First-principles data

- MoSSe in Cm: rVV10 atomic volume 20 Å^3/atom
- ZnY2GeO6 in R-3: BLYP (remark: doubtful) directionally averaged hole effective mass (harmonic mean) 3.158 m_e
- Cd3ZnTe3S in Pmm2, -1% uniaxial strain along [001]: Stillinger-Weber (force field) strain energy E_s 0.426 meV atom⁻¹, uniaxial tensile stress (negative in compression) -0.458 GPa
- Sr2SeI2 in P-3m1, in the unit cell of Sr2TeI2: rVV10 min. optical phonon freq. at Γ (imag. as negative) 41.11 cm⁻¹
- PbZn3SeTe3 in Pmm2: PET-MAD-S 1.6 (machine-learned potential) E_f -0.5 eV atom⁻¹
- Be2ZnCdSe4 in Pc: r²SCAN atomic volume 21 Å^3/atom
- NaAuICl in R3m: r²SCAN electron band mass 0.47 m_e
- CaAg2Ga4 in I4/mmm: LDA (remark: doubtful: it includes the strain energy of another functional's geometry) E_f -0.2 eV atom⁻¹
- ordered In0.25Ga0.25Al0.5Sb in I-4: PET-OMat-S (machine-learned potential) (remark: without LO-TO splitting) top zone-centre optical mode 304 cm⁻¹
- Li2PdH4 in I4/mmm: WC theoretical smallest valence-to-conduction band gap at the same k-point 1.938 eV
- Ag4CuNCl2 in Immm: PET-OMat-S (machine-learned potential) min. optical phonon freq. at Γ (imag. as negative) -48.77 cm⁻¹
- VRuGe in P-6m2, in the unit cell of NbRuGe: HSE12s min. optical phonon freq. at Γ (imag. as negative) 22.98 cm⁻¹
- ordered PtSe0.5S0.5 in Fmmm: PET-OMAD-S (machine-learned potential) atomic volume 20 Å^3/atom
- ScNi4In in Cmmm: MACE-MPA-0 (machine-learned potential) E_f -0.2 eV atom⁻¹
- ordered Mg0.5Zn0.5Lu in P4/mmm, in the unit cell of MgLa2Zn: HSE min. optical phonon freq. at Γ (imag. as negative) 57.37 cm⁻¹
- hexagonal WC in P-6m2, -1.5% biaxial strain in the (11-20) plane: GGA-PBEsol min. optical phonon freq. at Γ (imag. as negative) 628.4 cm⁻¹
- MnFe2Co in I4/mmm: GGA-PBEsol (remark: doubtful) bulk elastic modulus 185 GPa
- MgNbPt2 in P4/mmm: LDA min. optical phonon freq. at Γ (imag. as negative) 93.90 cm⁻¹
- SrPbSe2 in P4/mmm: r²SCAN (remark: doubtful) relative permittivity ε_r (electronic contribution, averaged over directions) 10.01, directionally averaged long-wavelength refractive index 3.164
- Mn2CoZn in P4mm: HSEsol N(E) within ~0.2 eV of E_F 0.315 states/eV per atom, spin polarisation in the vicinity of the Fermi level -15.41 %, maximum site-projected spin moment 4.341 Bohr magnetons
- ordered Mg0.75Zn0.25O in Pmmm, 16 GPa: PET-MAD-S 1.6 (machine-learned potential) atomic volume 9 Å^3/atom
- InAl3Se4 in P63mc: rVV10 directionally averaged hole effective mass (harmonic mean) 0.308 m_e, G_H 16.39 GPa, VRH-averaged elastic modulus E 41.67 GPa, elastic tensor component C11 80.57 GPa, elastic tensor component C12 24.41 GPa
- Cs2LiRhF6 in P-3m1: optB88-vdW E_f -2.8 eV atom⁻¹
- MnGe in P6/mmm, in the unit cell of MnSn: HSE net spin moment 2.1 μ_B/atom; vs measured: unstrained MnGe (cubic B20 (FeSi type), P213): saturation moment per atom = 1 μB (ceramic, high-field magnetisation)
- Zn2PtAg in P4/mmm: SCAN+rVV10 E_f -0.3 eV atom⁻¹
- CsKHgSe2 in I-4m2: GGA-PBEsol min. optical phonon freq. at Γ (imag. as negative) 12.84 cm⁻¹
- La3YTe4F4 in P2/m: HSE mean interatomic distance between lanthanum and its 6 nearest neighbouring atoms 2.952 Å, mean interatomic distance between yttrium and its 6 nearest neighbouring atoms 2.455 Å
- Cs2KMoBrF5 in I4mm, -1.5% biaxial strain in the (001) plane: r²SCAN atomic volume 23 Å^3/atom
- ordered Ga0.5Al0.5N in R3m, +2% (0001) biaxial strain: B3LYP theoretical smallest valence-to-conduction band gap at the same k-point 4.254 eV
- BaAuNiGa in R3m: GGA-PBEsol elastic tensor component C13 26.13 GPa, elastic tensor component C33 77.41 GPa, elastic tensor component C44 8.03 GPa, orientationally averaged unscreened plasma frequency 4.124 eV, basal-plane Drude plasma energy ħω_p 4.720 eV, ħω_p,c 2.540 eV
- CoCuGa2 in I-4m2: PET-OMat-S (machine-learned potential) E_f -0.1 eV atom⁻¹
- GaAlB3N5 in R3m: r²SCAN directionally averaged hole effective mass (harmonic mean) 0.942 m_e